First-principles data

AuPd3 in Cmmm, at 3 GPa; MS2; calculated energy gap 0.00 eV
C10H8Br2Cl2N2Pd in P-1, P = 0.5 GPa; sX-LDA; calculated energy gap 3.72 eV
RbCdF3 in P4/mmm, on the lattice of RbCoF3; revTPSS; calculated energy gap 3.31 eV
BaCo4P8Sr in P4/mmm, P = 6 GPa; GGA-PBEsol; calculated energy gap 0.00 eV
CTe2 (carbon ditelluride) in P42/mnm; vdW-DF3-opt2; calculated energy gap 0.61 eV
CuMg2S4Sc in Fmm2; DD-RSH-CAM; calculated energy gap 4.05 eV
GeO8Si2Sn in Pm, using the TiGeSi2O8 cell parameters; GGA-PBEsol; calculated energy gap 2.84 eV
MgSe2Zn in Pmc21; r²SCAN; calculated energy gap 2.51 eV
Al2GaN6Sc3 in Cm, [001] axis strained uniaxially by -1.6%; HSE; calculated energy gap 3.47 eV
Cl4Cu4I2KRb in Pm; GGA-PBEsol; calculated energy gap 2.02 eV
famatinite-type As4GaIn3; HSE; calculated energy gap 0.55 eV [lab value: As4GaIn3 (alloy, F-43m): band gap 0.57 eV (13 K, photoluminescence)]
CaSe2Y in R-3m, +1.5% equibiaxial strain in (0001); DFT-LDA; calculated energy gap 0.00 eV
BaO9Sc4Sr2 in R-3m; RS-DDH; calculated energy gap 4.63 eV
Cs2CuKRb2Sb2 in R-3m, -2% equibiaxial strain in (10-10); GW (G0W0 from r²SCAN); calculated energy gap 1.69 eV
MoZrNbN2 in R3m, on the lattice of HfZrNbN2; PBEsol+DMFT; calculated energy gap 0.00 eV
AlSbSi in P3m1, +1.5% equibiaxial strain in (11-20); GGA-PBEsol; calculated energy gap 0.00 eV